K2SnF6 (Fm-3m) was studied in SCAN, where its electron effective mass equals 0.70 electron masses.
CdBa2As2 (Ibam) (+1.5% shear strain between [001] and [010]) was studied in MACE-MPA-0 (machine-learned potential), where its energy relative to the unstrained cell equals 0.283 meV/atom and its shear stress equals 0.182 GPa.
SnSe (P63mc) was studied in TM, where its formation energy equals -0.3 eV per atom. As measured, SnSe (Pnma) has a formation enthalpy of -94.1 kJ/mol (298 K).
Within optB88-vdW, Nb2Ti4W2Ta (C2/m) is found to have a density of states within about 0.2 eV of the Fermi level of 1.427 states/eV per atom.
Within rev-vdW-DF2, MnHgCl6 (C2/m) is found to have a magnetic moment of 0.4 μB per atom.
Within PET-MAD-S 1.6 (machine-learned potential), Au4SrAs2 (R-3m) is found to have a shear modulus (Hill average) of 10.61 GPa, a Young's modulus (Hill average) of 30.32 GPa, an elastic constant C11 of 118.9 GPa, an elastic constant C12 of 85.82 GPa, an elastic constant C13 of 41.77 GPa and an elastic constant C33 of 89.07 GPa.
Within PBEsol+D3(BJ), SrBaNH (Cm) (+2% biaxial strain in the (010) plane) is found to have a computed band gap of 1.7 eV.
Within GGA-PBEsol, MnPd (P4/mmm) (remark: doubtful: the run may have ended in a false, metastable or unconverged electronic or spin state) is found to have a density of states within about 0.4 eV of the Fermi level of 0.544 states/eV per atom and a largest spin moment on one atom of 3.637 μB. In the lab, MnPd (CuAuI type, P4/mmm) shows an ordered moment of 4.4 μB (for Mn, 298 K, neutron diffraction).
Mo3S2Te4 (P3m1) (on the lattice of Sn3S2Te4) was studied in LDA, where its computed band gap equals 0.0 eV.
Within r²SCAN, BiHgP (R3m) (remark: doubtful: it relaxed to a cell whose proportions differ from the given one's by over 8%) is found to have a volume of 30 Å³ per atom.
CoAg2GeSe4 (Pmn21) (spins up-up-down-down) was studied in HISS, where its largest spin moment on one atom equals 2.460 μB.
Within LAK, SnC2N2Se2 (P-1) (on the lattice of SnC2N2S2) is found to have a hole mass (harmonic mean over directions) of 0.567 m_e.
ordered MoS0.5Se1.5 (Cm) was studied in HSE (remark: doubtful: it includes the strain energy of another functional's geometry), where its energy relative to the Pm order equals 15.37 meV/atom.
MnNaAs (P4/nmm) (at 4.5 GPa) was studied in GGA-PBEsol, where its lattice constant a equals 3.732 Å, its lattice constant c equals 6.976 Å, its density equals 5.224 g/cm³, its mean distance to the nearest neighbour equals 2.527 Å and its mean distance from the Na site to its 8 nearest neighbours equals 2.970 Å. As measured, MnNaAs (Cu2Sb type, P4/nmm) at ambient pressure has a density of 4.09 g/cm³ (measured density).
Within HSE06+D3(BJ), MoWNbS6 (P3m1) (+1.5% uniaxial strain along [11-20]) is found to have a volume of 17 Å³ per atom.
Within rev-vdW-DF2, Y3Zn2Ga (P-3m1) (+2.4% biaxial strain in the (0001) plane) is found to have a density of states within about 0.2 eV of the Fermi level of 0.930 states/eV per atom.
PtCo2PdGe2 (P3m1) was studied in HSE12s, where its computed band gap equals 0.0 eV.
ordered Mg0.25Cd0.75O (Pmmm) (+1.5% biaxial strain in the (001) plane) was studied in PET-OMat-S (machine-learned potential), where its volume equals 13 Å³ per atom.
ordered PbHf0.5Ti0.5O3 (Fm-3m) was studied in GGA-PBEsol, where its formation energy equals -2.5 eV per atom.
Within GGA-PBEsol, LN-type SnZnO3 (+2.4% uniaxial strain along [1-100]) is found to have a volume of 11 Å³ per atom.
8H-SiC (P63mc) (+5.4% shear strain between [11-20] and [1-100]) was studied in Tersoff (force field), where its energy relative to the unstrained cell equals 16.93 meV/atom and its shear stress equals 9.653 GPa.
Al2SeSCl2 (Pm) (-1.2% uniaxial strain along [010]) was studied in HSE06+D3, where its onset of strong absorption (10 per μm) equals 5.421 eV, its reflectance at 589 nm equals 10.68 %, its refractive index at 589 nm equals 1.971, its extinction coefficient at 589 nm equals 0.000, its refractive index at 193 nm equals 2.873 and its extinction coefficient at 193 nm equals 0.644.
PbRh2As (Pmc21) was studied in MACE-MPA-0 (machine-learned potential), where its formation energy equals -0.2 eV per atom.
La2NiO4 (Cmce) was studied in r²SCAN, where its largest spin moment on one atom equals 1.668 μB. In experiments on it, the ordered moment is 1.7 μB (for Ni, roughly, by neutron diffraction).
Ge4SPoTe2 (Fmm2) (+2.4% biaxial strain in the (001) plane, other dimensions held) was studied in HSE, where its mean distance to the nearest neighbour equals 2.667 Å, its shortest distance from Po to its first shell of neighbours equals 3.034 Å and its longest distance from Po to its first shell of neighbours equals 3.149 Å.
Within SevenNet-l3i5 (machine-learned potential), CuTlO2 (P63/mmc) (+3% biaxial strain in the (0001) plane) is found to have an energy relative to the unstrained cell of 10.68 meV/atom and a mean in-plane stress, positive in tension of 3.435 GPa.
SnTaSe4 (P-3m1) was studied in LDA, where its computed band gap equals 0.0 eV.
Mn2NbTe6 (C2/m) was studied in rVV10, where its magnetic moment equals 0.5 μB per atom.
Ni3PdCo2 (P2/m) was studied in GGA-PBEsol, where its lattice constant a equals 4.357 Å, its lattice constant b equals 2.520 Å, its lattice constant c equals 6.121 Å, its density equals 9.893 g/cm³, its mean distance to the nearest neighbour equals 2.435 Å and its β of the conventional cell equals 90.17 °.
InSc3La4O12 (P-1) (on the lattice of La4InGa3O12) was studied in r²SCAN, where its computed band gap equals 4.7 eV.
BiIn (P4/nmm) (+2% uniaxial strain along [110]) was studied in GGA-PBEsol, where its volume equals 29 Å³ per atom. When unstrained BiIn (P4/nmm) is measured, the volume is 29.88 Å³/atom (diffraction).
VAuF6 (R-3) was studied in HSE, where its computed smallest direct gap equals 1.550 eV.